First-principles data

Crystal & Symmetry & Theory & E$_f$ [eV atom⁻¹] & lab value \\
\hline
PHF$_4$ & P2$_1$/c, no. 14 & r2SCAN+rVV10 & -2.28 & - \\
RbHg(OCN)$_3$ & Pnma, no. 62 & r2SCAN & -0.63 & - \\
V3GaC & Cmcm & r2SCAN & -0.49 & - \\
HfPt$_2$Zn & I4/mmm, no. 139 & r2SCAN & -0.97 & - \\
BaMg$_4$Ag$_2$Au & R$\bar{3}$m, no. 166 & r2SCAN & -0.25 & - \\
ScZr3In4 & P4/mmm & r2SCAN & -0.47 & - \\
Cu(PF$_6$)F & Imma, no. 74 & r2SCAN+U & -2.49 & - \\
In$_2$GaF$_6$ & C2/m, no. 12 & r2SCAN & -2.53 & - \\
MgIn$_2$F$_4$ & I4/mmm, no. 139 & r2SCAN & -2.60 & - \\
(N2H6)(C2O2N8) & P-1 & r2SCAN+rVV10 & 0.04 & formation enthalpy = 425.7 kJ/mol (oxygen bomb combustion calorimetry) \\
Ba2Cu3Ge5 & Ibam & r2SCAN & -0.34 & - \\
NiAlAtO$_6$ & P4$_2$nm, no. 102 & r2SCAN+U & -1.32 & - \\
C$_{11}$H$_{10}$N$_2$O$_2$ & P2$_1$, no. 4 & r2SCAN+rVV10 & -0.21 & - \\
Sc$_4$Co & I4/m, no. 87 & r2SCAN & -0.11 & - \\
C$_{20}$H$_{12}$ClNO$_4$S & P$\bar{1}$, no. 2 & r2SCAN+rVV10 & -0.17 & - \\
CaLa$_2$SnO$_6$ & R$\bar{3}$, no. 148 & r2SCAN & -3.09 & - \\
Sc$_2$Te$_3$ & Fdd2, no. 43 & r2SCAN+rVV10 & -1.35 & - \\
Rh$_3$IrPt$_{12}$ & P4/mmm, no. 123 & r2SCAN & 0.01 & - \\
MoPt$_2$Zn & P4/mmm, no. 123 & r2SCAN & -0.47 & - \\
Y$_4$AgIn$_3$ & P4/mmm, no. 123 & r2SCAN & -0.54 & - \\
NiP$_2$O$_6$ & C2/c, no. 15 & r2SCAN+U & -2.22 & - \\
Ba2Pt4InSn & P-3m1 & r2SCAN & -0.79 & - \\
MgAg2Zn10 & Fmmm & r2SCAN & 0.01 & - \\
YMgPt$_2$Ga$_4$ & Amm2, no. 38 & r2SCAN & -0.81 & - \\
ScRhPdBi & F-43m & r2SCAN & -0.61 & - \\
ZnS$_2$O$_6$·6H$_2$O & P$\bar{1}$, no. 2 & r2SCAN+rVV10 & -1.20 & ZnS2O6(H2O)6 (phase not stated): formation enthalpy = -735.2 kcal/mol (298 K) \\
LiSr$_2$Pt$_4$Ge$_3$ & P$\bar{4}$m2, no. 115 & r2SCAN & -0.87 & - \\
Ca$_8$PdAg$_2$ & C2/m, no. 12 & r2SCAN & -0.22 & - \\
AuS2O6F2 & P-1 & r2SCAN+rVV10 & -1.24 & - \\
TaNb$_2$Mo$_3$ & P4/mmm, no. 123 & r2SCAN & -0.15 & - \\
Dy$_2$HfS$_5$ & Pnma, no. 62 & r2SCAN & -2.18 & - \\
Cd$_2$As$_3$At & C2/c, no. 15 & r2SCAN+rVV10 & -0.24 & - \\